{"compound": "Ta4Cr3", "space_group": "No. 139", "method": "MACE-MPA-0 (machine-learned potential)", "ΔHf [eV per atom]": -0.03}
{"compound": "Na2CdI4", "space_group": "No. 121", "method": "HSE06", "theoretical band gap Eg [eV]": 4.23}
{"compound": "Ti2VAl2", "space_group": "No. 38", "method": "r2SCAN", "unit-cell parameter a [Å]": 2.676, "cell parameter along the b axis [Å]": 4.342, "cell parameter along the c axis [Å]": 13.24, "ρ [g/cm3]": 4.332, "average nearest-neighbor distance [Å]": 2.605}
{"compound": "MgRhSi", "space_group": "No. 189", "system": "on the lattice of MgRhGa", "method": "r2SCAN", "intrinsic resistivity at 300 K [uOhm cm]": 75.3}
{"compound": "RuO2", "space_group": "P42/mnm", "system": "-1.5% biaxial strain in the (001) plane", "method": "PBEsol", "DOS within ~0.2 eV of EF [states/eV per atom]": 0.555, "total energy per atom referenced to zero strain [meV/atom]": 6.511, "average in-plane stress (σxx + σyy)/2 (tensile > 0) [GPa]": -6.834}
{"compound": "gamma-CuBr", "space_group": "F-43m", "measured": "volume = 23.03 Å³/atom (diffraction)", "method": "GFN1-xTB (tight binding)", "atomic volume [Å³ per atom]": 24.5}
{"compound": "InGa2AlSb4", "space_group": "No. 111", "system": "+1% biaxial strain in the (001) plane", "method": "CAM-B3LYP", "theoretical Eg (direct) [eV]": 2.686, "total energy per atom referenced to zero strain [meV/atom]": 1.619, "average in-plane stress (σxx + σyy)/2 (tensile > 0) [GPa]": 0.903}
{"compound": "La2Pd2PAsO2", "space_group": "No. 99", "method": "r2SCAN", "DOS within ~0.2 eV of EF [states/eV per atom]": 0.364, "Voigt–Reuss–Hill shear modulus [GPa]": 42.03, "Hill-averaged Young's modulus [GPa]": 109.7, "stiffness matrix element C11 [GPa]": 180.9, "stiffness matrix element C12 [GPa]": 56.64, "stiffness matrix element C13 [GPa]": 70.03}
{"compound": "SrHfCoAs2", "space_group": "No. 119", "method": "PBEsol+SOC", "DOS within ~0.2 eV of EF [states/eV per atom]": 0.458, "maximum local spin moment [μB]": 1.109, "maximum absolute m_orb over all atomic sites [μB]": 0.097}
{"compound": "Y3Sb2Se", "space_group": "No. 12", "method": "r2SCAN", "atomic volume [Å³ per atom]": 28.0}
{"compound": "NaO2F2", "space_group": "No. 12", "method": "r2SCAN", "lowest optical phonon frequency at Γ (imaginary shown as negative) [1/cm]": 54.66}
{"compound": "MgYLu2O", "space_group": "No. 123", "method": "r2SCAN", "intrinsic resistivity at 300 K [uOhm cm]": 35.6}